We ran GGA-PBE on SnSiC2 in P-4m2 and found that its mean atomic volume is 13.2 Å³ per atom.
When ordered Hf0.5Ti0.5VO4 in Pmmm, No. 47 is calculated with GGA-PBEsol, the mean atomic volume is 10.6 Å³ per atom.
When Ni4Lu3YSb4 in P-43m, No. 215 is calculated with PET-OMat-S (machine-learned potential), the mean atomic volume is 20.6 Å³ per atom.
We ran PET-OMAD-S (machine-learned potential) on Nb8As5P3 in P1 and found that its mean atomic volume is 16.6 Å³ per atom.
We ran GGA-PBEsol on LiAg3I4 in P-43m and found that its mean atomic volume is 33.4 Å³ per atom.
When spinel zinc gallium oxide is calculated with SevenNet-0 (machine-learned potential), the mean atomic volume is 10.8 Å³ per atom.
When Cd3SSe2 in I-4m2, No. 119 is calculated with Stillinger-Weber (force field), the mean atomic volume is 26.7 Å³ per atom.
When KO3Cl (P21/m) is measured, the volume is 17.05 Å³/atom (diffraction). We ran r²SCAN+D3(BJ)-ATM on high-pressure rhombohedral KO3Cl and found that its mean atomic volume is 15.8 Å³ per atom.
We ran GFN1-xTB (tight binding) on zinc-blende SiGe in F-43m and found that its mean atomic volume is 23.1 Å³ per atom.
When molybdenum diphosphide in C2/m, No. 12 is calculated with MACE-MPA-0 (machine-learned potential), the mean atomic volume is 14.8 Å³ per atom.
Experimentally, In2Si2O7 (C2/m) has a volume of 11.89 Å³/atom (300 K, diffraction). We ran SevenNet-l3i5 (machine-learned potential) on thortveitite-type indium pyrosilicate and found that its mean atomic volume is 12.4 Å³ per atom.
We ran PET-OMat-S+D3(BJ) (machine-learned potential) on ordered Mg0.2Cd0.8S0.8Te0.2 in I-4m2, No. 119 and found that its mean atomic volume is 26.3 Å³ per atom.
We ran GGA-PBE on ordered GaSb0.75P0.25 in P-43m, No. 215 and found that its mean atomic volume is 27.6 Å³ per atom.
In experiments on Pb3La (Pm-3m), the volume is 29.52 Å³/atom (diffraction). When AuCu3-type Pb3La is calculated with SevenNet-0 (machine-learned potential), the mean atomic volume is 30.8 Å³ per atom.
We ran MACE-MPA-0 (machine-learned potential) on ordered Ga0.5Sc0.5N in R3m, No. 160 and found that its mean atomic volume is 13.2 Å³ per atom.
We ran rev-vdW-DF2 on Ge2SSe in Pmc21 and found that its mean atomic volume is 22.3 Å³ per atom.